First-principles data

Crystal, Space group, System, Theory, Remark, Result, lab value
Sr2Nb2O7, C2/m, "neutral vacant Sr site (Va_{Sr}), supercell of 33 atoms", HSE06, -, theoretical largest gap near EF 2.924 eV; theoretical energy separation between the highest filled and lowest empty states 2.461 eV; total spin moment ms of the cell 2 μ_B; largest local spin magnetic moment μ_spin 0.817 μ_B, "undoped Sr2Nb2O7 (layered perovskite, Cmc21): band gap 3.87 eV (powder, UV-vis diffuse reflectance spectroscopy)"
Pd7Au6Sn3, P4/mmm, "neutral C interstitial, 32-atom cell", HSE06, -, mean density of states in a window of roughly ±0.4 eV centred on EF 0.283 states/eV per atom, -
MnZnF4, P2_1/c, -, PBEsol+DMFT, not the ground state, largest screened d-shell local moment in the paramagnetic phase 4.922 μ_B; maximum equal-time d-shell moment 4.929 μ_B, -
Ti2Fe3Sb2, R3m, "Bi substituting for Sb (Bi_{Sb}) (13-fold site), 1/8 substitution", r²SCAN, -, lattice constant a 4.206 Å; unit-cell parameter c 20.38 Å; avg. dopant–NN distance (13 neighbors) 2.802 Å; change in average atomic volume 0.865 %, -